PBE0 predicts that calcite-type ScBO3 (at the lattice parameters of InBO3) has a theoretical direct band gap of 6.853 eV. optB86b-vdW predicts that Al2BP3 (I-4m2) (-1% axial strain in the [100] direction) has a theoretical direct band gap of 0.944 eV. DFT (PBEsol) predicts that ZnSiN2 (P3m1) (+2% (10-10) biaxial strain, out-of-plane dimension fixed) has a theoretical direct band gap of 0.541 eV. HSE06@PBE gives rock salt ZnO (6 GPa) a theoretical direct band gap of 4.094 eV. Measurements on ZnO (wurtzite, P63mc) at ambient pressure find a band gap of 3.4 eV (300 K). DFT (PBE) predicts that α-quartz-type BeF2 has a theoretical direct band gap of 8.393 eV. DFT (PBEsol) predicts that Sc3AlN4 (P-6m2) has a theoretical direct band gap of 1.593 eV. PBE0 predicts that CsCl-type CsBr (Pm-3m) (2 GPa) has a theoretical direct band gap of 6.505 eV. When CsBr (Pm-3m) at ambient pressure is measured, the band gap is 7.3 eV. GW (G0W0 from PBE) predicts that B1 CaSe (4 GPa) has a theoretical direct band gap of 4.467 eV. As measured, CaSe (Fm-3m) at ambient pressure has a smallest direct gap of 4.9 eV. r2SCAN0 gives the yttrium indium nitride Y2InN3 (P-3m1) (at the lattice parameters of Sc2InN3) a theoretical direct band gap of 3.750 eV. revPBE gives zinc-blende CdSe (F-43m) a theoretical direct band gap of 0.742 eV. Experiment gives it a band gap of 1.7 eV (zincblende, 300 K). DFT (PBEsol) gives the gallium aluminum nitride GaAlN2 (R-3m) (+2% (11-20) biaxial strain, out-of-plane dimension fixed) a theoretical direct band gap of 2.364 eV. DFT (r2SCAN) predicts that wurtzite CdS (P63mc) (at 3 GPa) has a theoretical direct band gap of 1.626 eV. Experiment gives CdS (P63mc) at ambient pressure a band gap of 2.5 eV. hybrid DFT (HSE06) gives the gallium aluminum arsenide GaAl2As3 (I-4m2) a theoretical direct band gap of 2.079 eV. HSE06@PBE predicts that cubic antiperovskite K3IO has a theoretical direct band gap of 2.639 eV. hybrid DFT (HSE06) gives the beryllium zinc sulfide BeZnS2 (P-4m2) a theoretical direct band gap of 4.207 eV. DFT (PBE) gives cubic Na2S (+2% biaxial strain parallel to (001)) a theoretical direct band gap of 2.417 eV. RPBE+D3 gives zinc blende ZnSe (F-43m) (-2.4% axial strain in the [001] direction) a theoretical direct band gap of 1.361 eV. Measurements on unstrained ZnSe (F-43m) find a band gap of 2.82 eV. PBE0 predicts that sphalerite (ZnS) has a theoretical direct band gap of 4.160 eV. In experiments on it, the band gap is 3.68 eV (cubic, 298 K). HSE06@PBE predicts that delafossite AgInO2 (R-3m) has a theoretical direct band gap of 2.528 eV. Measurements on AgInO2 (R-3m) find a smallest direct gap of 3.0 eV (3-layer polytype, powder, diffuse reflectance). DFT (r2SCAN) predicts that nitratine (NaNO3) has a theoretical direct band gap of 3.816 eV. DFT (LDA) predicts that rutile SnO2 has a theoretical direct band gap of 0.811 eV. As measured, SnO2 (P42/mnm) has a band gap of 3.6 eV (n-type). HSE06@PBE gives rock salt NaF (Fm-3m) (3 GPa) a theoretical direct band gap of 8.841 eV. In experiments on NaF (Fm-3m) at ambient pressure, the band gap is 11.9 eV. PBEsol0 predicts that Al2PSb (P-4m2) has a theoretical direct band gap of 1.896 eV. HSE06@PBE predicts that the cesium oxide CsO (Immm) (+2.4% biaxial strain parallel to (001)) has a theoretical direct band gap of 3.329 eV.